DFT-HSE06 predicts that La₂ThTiO₇ (space group Cmcm) has a ΔE_f of -3.57 eV per atom.
r2SCAN+rVV10 predicts that CdBeTe₂ (space group Cc) has a ΔE_f of -0.47 eV per atom.
DFT-r2SCAN predicts that Ti₆GaC₃ (space group P2₁/m) has a ΔE_f of -0.73 eV per atom.
DFT-r2SCAN gives Mg4CdS5 (space group I4/m) a ΔE_f of -1.47 eV per atom.
DFT-r2SCAN predicts that Pt₄Zn₁₁Al (space group C2/m) has a ΔE_f of -0.47 eV per atom.
r2SCAN+rVV10 predicts that BiO(HCO₃) (space group C2/m) has a ΔE_f of -1.39 eV per atom.
r2SCAN+rVV10 gives Sc₁₁Te₁₆ (space group P2/m) a ΔE_f of -1.44 eV per atom.
DFT-r2SCAN gives BiTe (space group C2/m) a ΔE_f of -0.19 eV per atom. In the lab, BiTe (P-3m1) shows a formation enthalpy of -34 kJ/mol (298 K, EMF of concentration cells).